According to r²SCAN, NaBaSc(BO3)2 [R-3] has an upper limit of the phonon spectrum of 1384 cm⁻¹, a highest Γ-point LO phonon wavenumber of 1384 cm⁻¹, an average phonon frequency of 465 cm⁻¹, a Debye temperature from the mean phonon frequency of 892 K, a widest phononic band gap of 191 cm⁻¹ and a zero-point energy correction of 86.5 meV atom⁻¹.
At the r2SCAN+U level, Ni2YSbO6 [R3] shows an upper limit of the phonon spectrum of 691 cm⁻¹, a highest Γ-point LO phonon wavenumber of 689 cm⁻¹, an average phonon frequency of 356 cm⁻¹, a Debye temperature from the mean phonon frequency of 683 K, a widest phononic band gap of 23 cm⁻¹ and a zero-point energy correction of 66.2 meV atom⁻¹.
According to r²SCAN, La2O2(O2) [C2/m] has an upper limit of the phonon spectrum of 870 cm⁻¹, an average phonon frequency of 288 cm⁻¹, a Debye temperature from the mean phonon frequency of 552 K, a widest phononic band gap of 338 cm⁻¹, a zero-point energy correction of 53.6 meV atom⁻¹ and a constant-volume specific heat capacity at 298 K of 0.366 kJ/(kg K).
At the r²SCAN level, Al3MnZn2S8 [R-3m] shows an upper limit of the phonon spectrum of 448 cm⁻¹, an average phonon frequency of 246 cm⁻¹, a Debye temperature from the mean phonon frequency of 471 K, a widest phononic band gap of 0 cm⁻¹, a zero-point energy correction of 45.7 meV atom⁻¹ and a constant-volume specific heat capacity at 298 K of 0.587 kJ/(kg K).
At the r²SCAN level, SnFeMnTa [F-43m] shows an upper limit of the phonon spectrum of 254 cm⁻¹, an average phonon frequency of 168 cm⁻¹, a Debye temperature from the mean phonon frequency of 323 K, a widest phononic band gap of 21 cm⁻¹, a zero-point energy correction of 31.3 meV atom⁻¹ and a constant-volume specific heat capacity at 298 K of 0.229 kJ/(kg K).
At the r²SCAN level, InSbO4 [Cmmm] shows an upper limit of the phonon spectrum of 811 cm⁻¹, a highest Γ-point LO phonon wavenumber of 811 cm⁻¹, an average phonon frequency of 377 cm⁻¹, a Debye temperature from the mean phonon frequency of 723 K, a widest phononic band gap of 0 cm⁻¹ and a zero-point energy correction of 70.1 meV atom⁻¹.
At the r2SCAN+rVV10 level, Al2Ca5Sb6 [Pbam] shows an upper limit of the phonon spectrum of 314 cm⁻¹, an average phonon frequency of 147 cm⁻¹, a Debye temperature from the mean phonon frequency of 282 K, a widest phononic band gap of 24 cm⁻¹, a zero-point energy correction of 27.3 meV atom⁻¹ and a constant-volume specific heat capacity at 298 K of 0.313 kJ/(kg K).
At the r²SCAN level, Zn3Ga2Se6 [R3] shows an upper limit of the phonon spectrum of 271 cm⁻¹, a highest Γ-point LO phonon wavenumber of 271 cm⁻¹, an average phonon frequency of 156 cm⁻¹, a Debye temperature from the mean phonon frequency of 299 K, a widest phononic band gap of 15 cm⁻¹ and a zero-point energy correction of 29.0 meV atom⁻¹.
At the r2SCAN+rVV10 level, MgZnTe2 [Pmn21] shows an upper limit of the phonon spectrum of 294 cm⁻¹, a highest Γ-point LO phonon wavenumber of 294 cm⁻¹, an average phonon frequency of 144 cm⁻¹, a Debye temperature from the mean phonon frequency of 275 K, a widest phononic band gap of 58 cm⁻¹ and a zero-point energy correction of 26.7 meV atom⁻¹.
According to r2SCAN+U, NiSeO3·2H2O [P21/c] has an upper limit of the phonon spectrum of 3614 cm⁻¹, a highest Γ-point LO phonon wavenumber of 3614 cm⁻¹, an average phonon frequency of 855 cm⁻¹, a Debye temperature from the mean phonon frequency of 1640 K, a widest phononic band gap of 1473 cm⁻¹ and a zero-point energy correction of 159.0 meV atom⁻¹.
At the r²SCAN level, Ga2MnSeS3 [P1] shows an upper limit of the phonon spectrum of 375 cm⁻¹, a highest Γ-point LO phonon wavenumber of 375 cm⁻¹, an average phonon frequency of 206 cm⁻¹, a Debye temperature from the mean phonon frequency of 395 K, a widest phononic band gap of 30 cm⁻¹ and a zero-point energy correction of 38.3 meV atom⁻¹.
According to r2SCAN+rVV10, PtGe2Te2S2 [C2/m] (remark: may be too low, without LO-TO splitting) has an upper limit of the phonon spectrum of 350 cm⁻¹.
At the r²SCAN level, Os2ThSi2 [I4/mmm] shows an upper limit of the phonon spectrum of 412 cm⁻¹, an average phonon frequency of 218 cm⁻¹, a Debye temperature from the mean phonon frequency of 418 K, a widest phononic band gap of 147 cm⁻¹, a zero-point energy correction of 40.5 meV atom⁻¹ and a constant-volume specific heat capacity at 298 K of 0.166 kJ/(kg K).
At the r²SCAN level, CaB2C6 [Fmm2] shows an upper limit of the phonon spectrum of 1461 cm⁻¹, a highest Γ-point LO phonon wavenumber of 1461 cm⁻¹, an average phonon frequency of 764 cm⁻¹, a Debye temperature from the mean phonon frequency of 1466 K, a widest phononic band gap of 0 cm⁻¹ and a zero-point energy correction of 142.1 meV atom⁻¹.
At the r2SCAN+rVV10 level, H2O [Cmc21] shows an upper limit of the phonon spectrum of 3401 cm⁻¹, a highest Γ-point LO phonon wavenumber of 3401 cm⁻¹, an average phonon frequency of 1265 cm⁻¹, a Debye temperature from the mean phonon frequency of 2428 K, a widest phononic band gap of 1347 cm⁻¹ and a zero-point energy correction of 235.3 meV atom⁻¹. As measured, H2O (hexagonal ice, P63/mmc) has a Debye temperature of 285.9 K (250 K, from elastic constants, from Hill average of single-crystal elastic constants).
At the r2SCAN+rVV10 level, Sb2OSe2 [C2/m] shows an upper limit of the phonon spectrum of 628 cm⁻¹, a highest Γ-point LO phonon wavenumber of 620 cm⁻¹, an average phonon frequency of 180 cm⁻¹, a Debye temperature from the mean phonon frequency of 346 K, a widest phononic band gap of 0 cm⁻¹ and a zero-point energy correction of 33.5 meV atom⁻¹.
According to r2SCAN+rVV10, TiZr2S6 [C2/m] has an upper limit of the phonon spectrum of 371 cm⁻¹, a highest Γ-point LO phonon wavenumber of 369 cm⁻¹, an average phonon frequency of 222 cm⁻¹, a Debye temperature from the mean phonon frequency of 426 K, a widest phononic band gap of 0 cm⁻¹ and a zero-point energy correction of 41.3 meV atom⁻¹.
At the r2SCAN+rVV10 level, coloradoite (HgTe) (remark: may be too low, without LO-TO splitting) shows an upper limit of the phonon spectrum of 144 cm⁻¹.
At the r²SCAN level, BaNbO2N [P4mm] shows an upper limit of the phonon spectrum of 949 cm⁻¹, a highest Γ-point LO phonon wavenumber of 922 cm⁻¹, an average phonon frequency of 320 cm⁻¹, a Debye temperature from the mean phonon frequency of 615 K, a widest phononic band gap of 81 cm⁻¹ and a zero-point energy correction of 59.6 meV atom⁻¹.
According to r²SCAN, AgAlGeO4 [I-4] has an upper limit of the phonon spectrum of 924 cm⁻¹, a highest Γ-point LO phonon wavenumber of 924 cm⁻¹, an average phonon frequency of 394 cm⁻¹, a Debye temperature from the mean phonon frequency of 756 K, a widest phononic band gap of 191 cm⁻¹ and a zero-point energy correction of 73.3 meV atom⁻¹.
At the r²SCAN level, BeLaH5 [Imm2] (remark: has imaginary modes; may be too low, without LO-TO splitting) shows an upper limit of the phonon spectrum of 1559 cm⁻¹.
At the r²SCAN level, CsMgF3 [Pm-3m] shows an upper limit of the phonon spectrum of 436 cm⁻¹, a highest Γ-point LO phonon wavenumber of 436 cm⁻¹, an average phonon frequency of 226 cm⁻¹, a Debye temperature from the mean phonon frequency of 434 K, a widest phononic band gap of 39 cm⁻¹ and a zero-point energy correction of 42.0 meV atom⁻¹.
According to r2SCAN+U, MoCrGaO6 [P42nm] has an upper limit of the phonon spectrum of 824 cm⁻¹, an average phonon frequency of 397 cm⁻¹, a Debye temperature from the mean phonon frequency of 761 K, a widest phononic band gap of 31 cm⁻¹, a zero-point energy correction of 73.8 meV atom⁻¹ and a constant-volume specific heat capacity at 298 K of 0.523 kJ/(kg K).
According to r2SCAN+rVV10, BeCd3Te4 [I-42m] has an upper limit of the phonon spectrum of 429 cm⁻¹, a highest Γ-point LO phonon wavenumber of 429 cm⁻¹, an average phonon frequency of 142 cm⁻¹, a Debye temperature from the mean phonon frequency of 272 K, a widest phononic band gap of 235 cm⁻¹ and a zero-point energy correction of 26.3 meV atom⁻¹.
According to r²SCAN, NaYPO4F [C2/m] has an upper limit of the phonon spectrum of 1177 cm⁻¹, a highest Γ-point LO phonon wavenumber of 1177 cm⁻¹, an average phonon frequency of 409 cm⁻¹, a Debye temperature from the mean phonon frequency of 785 K, a widest phononic band gap of 344 cm⁻¹ and a zero-point energy correction of 76.1 meV atom⁻¹.
According to r2SCAN+rVV10, Cs2Zn3S4 [Ibam] has an upper limit of the phonon spectrum of 336 cm⁻¹, an average phonon frequency of 165 cm⁻¹, a Debye temperature from the mean phonon frequency of 317 K, a widest phononic band gap of 26 cm⁻¹, a zero-point energy correction of 30.7 meV atom⁻¹ and a constant-volume specific heat capacity at 298 K of 0.355 kJ/(kg K).
According to r2SCAN+rVV10, Mg2GeI6 [P-31m] has an upper limit of the phonon spectrum of 255 cm⁻¹, a highest Γ-point LO phonon wavenumber of 255 cm⁻¹, an average phonon frequency of 106 cm⁻¹, a Debye temperature from the mean phonon frequency of 204 K, a widest phononic band gap of 27 cm⁻¹ and a zero-point energy correction of 19.8 meV atom⁻¹.
According to r2SCAN+U, Co3B7O13I [R3c] has an upper limit of the phonon spectrum of 1378 cm⁻¹, a highest Γ-point LO phonon wavenumber of 1378 cm⁻¹, an average phonon frequency of 607 cm⁻¹, a Debye temperature from the mean phonon frequency of 1164 K, a widest phononic band gap of 154 cm⁻¹ and a zero-point energy correction of 112.8 meV atom⁻¹.
According to r²SCAN, Ru2CaBa3O9 [P-3m1] has an upper limit of the phonon spectrum of 778 cm⁻¹, an average phonon frequency of 305 cm⁻¹, a Debye temperature from the mean phonon frequency of 586 K, a widest phononic band gap of 49 cm⁻¹, a zero-point energy correction of 56.8 meV atom⁻¹ and a constant-volume specific heat capacity at 298 K of 0.381 kJ/(kg K). Measurements on Ru2CaBa3O9 (P63/mmc) find a Debye temperature of 360 K (polycrystal, calorimetric, heat capacity).
At the r²SCAN level, InKP2O7 [P21/c] shows an upper limit of the phonon spectrum of 1267 cm⁻¹, a highest Γ-point LO phonon wavenumber of 1267 cm⁻¹, an average phonon frequency of 469 cm⁻¹, a Debye temperature from the mean phonon frequency of 900 K, a widest phononic band gap of 141 cm⁻¹ and a zero-point energy correction of 87.3 meV atom⁻¹.
According to r²SCAN, CoSn [P6/mmm] has an upper limit of the phonon spectrum of 286 cm⁻¹, an average phonon frequency of 160 cm⁻¹, a Debye temperature from the mean phonon frequency of 306 K, a widest phononic band gap of 0 cm⁻¹, a zero-point energy correction of 29.7 meV atom⁻¹ and a constant-volume specific heat capacity at 298 K of 0.266 kJ/(kg K).
At the r2SCAN+rVV10 level, Ag2Ba2SbP [P-6m2] (remark: may be too low, without LO-TO splitting) shows an upper limit of the phonon spectrum of 228 cm⁻¹.